Computed values

When ZnLaSi (P-6m2) is calculated with r²SCAN, the unit-cell edge length a is 4.210 Å, the unit-cell edge length c is 4.422 Å, the density is 5.686 g cm⁻³, the mean nearest-neighbor separation is 2.715 Å, the shortest La–neighbor distance in the first coordination shell is 3.286 Å and the longest center-to-vertex distance in the La coordination polyhedron is 3.286 Å.
When Ca2GdO3 (P-3m1) is calculated with r²SCAN (remark: not the ground state), the V/N is 14.0 Å3/atom.
We ran HSE on Hg3BeS2Se2 (Fmm2) and found that its V/N is 24.0 Å3/atom.
When CuAu-I ordered GaInAs2 (P-4m2) (ε_[001] = +3%, uniaxial) is calculated with MS2, the strain energy per atom is 5.435 meV per atom and the applied uniaxial stress (σ > 0 for tension) is 2.351 GPa.
We ran DFT-LDA on CuTaGe2 (P4/mmm) and found that its V/N is 14.6 Å3/atom.
We ran GGA-PBEsol on AlYO2S (P4mm) (remark: doubtful) and found that its orientationally averaged effective hole mass (harmonic average) is 0.771 m_0.
When Cs2PbS2O8 (R-3m) is calculated with HSE06+BSE, the binding energy of the lowest zero-momentum exciton is 1.186 eV, the lowest bright exciton energy is 4.800 eV and the refractive index at λ = 589 nm from the Bethe–Salpeter equation is 1.844.
We ran r²SCAN on Al4N3P (Cm) and found that its calculated bandgap energy is 0.44 eV.
When CsYSeTe (R3m) (on the lattice of CsAcSeTe) is calculated with PBE0, the calculated direct gap Eg,dir is 3.548 eV.
We ran GGA-PBEsol on copper metasilicate (Pmma) (remark: not the ground state) and found that its magnetic moment per atom is 0.20 μB per atom.
When Rh3Co3Nb2 (Fmmm) is calculated with GGA-PBEsol, the polycrystalline longitudinal sound velocity is 6.641 km s⁻¹, the transverse acoustic velocity vT in polycrystalline form is 3.772 km s⁻¹ and the Debye temperature from elastic wave velocities is 531.3 K.
When SnNbTi2 (Fm-3m) is calculated with HSE, the calculated bandgap energy is 0.00 eV.
When GaCoFeV (F-43m) (under biaxial strain of +1.6% in the (001) plane, other dimensions fixed) is calculated with SevenNet-0 (machine-learned potential), the strain energy per atom is 7.323 meV per atom and the average in-plane stress (tensile positive) is 5.909 GPa.
We ran GGA-PBEsol on WLiRbO4 (I-4) (remark: without LO-TO splitting) and found that its highest Γ-point phonon frequency is 943 cm^-1.
We ran DFT-LDA on InCu4Mn (F-43m) (ε_[110] = +3%, uniaxial) and found that its density of electronic states g(E) within roughly 0.2 eV on either side of the Fermi level is 0.311 states/eV per atom, its spin polarization near the Fermi level is 33.95 % and its max. atomic spin moment ms is 3.712 Bohr magnetons. Experiment gives unstrained InCu4Mn (P63mc) an ordered moment of 4.5 μB (for Mn, at 22 K, by neutron diffraction).
When PbMgK2Te4 (I-42m) is calculated with HSE, the calculated bandgap energy is 0.84 eV.